Calculated properties

hybrid DFT (HSE06) predicts that C5 Si4 Sn1 (Imm2, orthorhombic) has a calculated lowest direct bandgap of 1.829 eV.

GW (G₀W₀@r²SCAN) predicts that MgZnO2 (I41/amd) (-0.75% biaxial strain in the (001) plane) has a calculated lowest direct bandgap of 5.240 eV. In the lab, MgZnO2 (alloy, P63mc) shows a band gap of 4.5 eV (film).

DD-RSH-CAM+SOC predicts that As2 Ga4 In1 P3 (R3m, rhombohedral) (at 1.5 gigapascals) has a calculated lowest direct bandgap of 1.649 eV.

evGW0@r²SCAN predicts that Ga5P4Sb (R3m) (at 4.5 GPa) (remark: doubtful) has a calculated lowest direct bandgap of 1.051 eV.

CAM-B3LYP predicts that fluorite calcium fluoride has a calculated lowest direct bandgap of 12.90 eV. As measured, CaF2 (Fm-3m) has a smallest direct gap of 12.1 eV (far-UV reflectance).

hybrid DFT (HSE06) gives Cd4 S1 Se2 Te3 Zn2 (P1, triclinic) a calculated lowest direct bandgap of 1.619 eV.

DFT (PBEsol) gives Pb2 Sn1 Sr1 Te4 (P4/mmm, tetragonal) a calculated lowest direct bandgap of 0.766 eV.

HISS predicts that Mg1 S1 Se1 Zn1 (R3m, rhombohedral) has a calculated lowest direct bandgap of 3.179 eV.

DFT (PBEsol) predicts that NaMgRhH6 (F-43m) has a calculated lowest direct bandgap of 3.333 eV.

hybrid DFT (HSE06) gives Cd1 F6 Pb1 (R-3, rhombohedral) (same cell size and shape as MgPbF6) a calculated lowest direct bandgap of 4.529 eV.

SCAN+rVV10 predicts that Li3 O4 Re1 (I-42m, tetragonal) (at 10 gigapascals) has a calculated lowest direct bandgap of 0.495 eV.

hybrid DFT (HSE06) gives Ba2 Br1 Cl1 O2 Zn1 (I4mm, tetragonal) a calculated lowest direct bandgap of 4.196 eV.

r²SCAN+D3(BJ)-ATM predicts that Ba1 Be1 Ge1 O4 (Cm, monoclinic) has a calculated lowest direct bandgap of 4.759 eV.

hybrid DFT (HSE06) predicts that MgSe (magnesium selenide) (P42/mnm, tetragonal) has a calculated lowest direct bandgap of 3.633 eV. Experiment gives MgSe (zinc blende, F-43m) a band gap of 4.05 eV (300 K).

hybrid DFT (HSE06) gives RbAlO2 (rubidium aluminate) (I-42d, tetragonal) a calculated lowest direct bandgap of 5.607 eV.

hybrid DFT (HSE06) gives Sn2Hg2ZnS5 (R3m) a calculated lowest direct bandgap of 0.932 eV and a hole conductivity effective mass (directional harmonic mean) of 0.332 m_0.